Cs2CaI3Cl (Immm) | LDA | atomic volume: 42.1 A^3/atom
Sr2AgAl (P4/mmm) | MACE-MPA-0 (machine-learned potential) | atomic volume: 30.8 A^3/atom
Ta3NbW2 (P4/mmm) | HSE06 | atomic volume: 17.2 A^3/atom
In5Ga3P8 (R3m) | GFN1-xTB (tight binding) | atomic volume: 24.7 A^3/atom
Pd3InCu2 (P-3m1) | r2SCAN | atomic volume: 15.1 A^3/atom
Ti3MoCuNi (I4/mmm), +2% biaxial strain in the (110) plane | HSE06 | atomic volume: 14.8 A^3/atom
LaNiBi (P6_3/mmc) | r2SCAN | atomic volume: 25.0 A^3/atom
NaPd2 (Fd-3m) | HSE06 | atomic volume: 18.0 A^3/atom
Pb4HgZnTe6 (P3m1) | r2SCAN | atomic volume: 41.2 A^3/atom
KGaSe2 (I4/mcm) | PBEsol | atomic volume: 25.5 A^3/atom
Co4CuAgAl4 (Pm) | r2SCAN (remark: doubtful) | atomic volume: 12.9 A^3/atom
PdGe (P213), at 5 GPa | PBEsol | atomic volume: 14.9 A^3/atom [experiment: PdGe (Pnma) at ambient pressure: volume 15.75 Å³/atom (diffraction)]